LiFeO₃ [Pnna, no. 52], (100) facet, 4.8 Å film by DFT (r2SCAN) (remark: not the ground state) -> magnetic moment 0.60 μB/atom
CsReCl₆ [R3̄, no. 148], (112̄0) facet, 9.3 Å film by HSE12s -> magnetic moment 0.25 μB/atom
NpRh₂Ge₂ [I4/mmm, no. 139], (100) facet, 6.1 Å film by DFT (r2SCAN) (remark: doubtful: the cell isn't fully relaxed) -> magnetic moment 0.87 μB/atom
Ir₂Co [C2/m, no. 12], (100) facet, 18.6 Å film by SOGGA -> magnetic moment 0.64 μB/atom
NiBiO₄ [I4₁md, no. 109], (100) facet, 10.0 Å film by hybrid DFT (HSE06) -> magnetic moment 0.17 μB/atom
MnPt₂Se₆ [C2/m, no. 12] by DFT-LDA -> magnetic moment 0.33 μB/atom
HfFe6Sn6 [P6/mmm], (10-11) surface, 4.1 Å film by DFT (PBEsol) (remark: not the ground state) -> magnetic moment 1.19 μB/atom
MnFeAs [F4̄3m, no. 216], (110) facet, 5.7 Å film by DFT (PBEsol) (remark: doubtful) -> magnetic moment 0.62 μB/atom
Na₂BaFeV₂O₈ [P3̄m1, no. 164] by hybrid DFT (HSE06) -> magnetic moment 0.29 μB/atom
CoPt [P1̄, no. 2] by hybrid DFT (HSE06) -> magnetic moment 1.22 μB/atom [measured: CoPt (P4/mmm): net moment = 1.2 μB/atom]
half-Heusler GdPdBi by DFT (PBEsol) -> magnetic moment 2.33 μB/atom
Co₂Ni₂InSb [P6̄m2, no. 187], (112̄0) facet, 8.5 Å film by DFT (r2SCAN) (remark: not the ground state) -> magnetic moment 0.75 μB/atom
Zr₂VCo₃ [P6₃/mmc, no. 194], (101̄0) facet, 4.3 Å film by DFT (PBEsol) -> magnetic moment 0.22 μB/atom
2H-vanadium diselenide by r²SCAN+D3(BJ)-ATM -> magnetic moment 0.33 μB/atom
CaFeIrP₂ [I4̄m2, no. 119], (100) facet, 3.9 Å film by hybrid DFT (HSE06) (remark: doubtful: the cells may differ in a second way, such as a distortion that only some of them made, so their differences needn't come from the stated change) -> magnetic moment 0.60 μB/atom
LaCrF₆ [Fm3̄m, no. 225] by PBEsol+U -> magnetic moment 0.38 μB/atom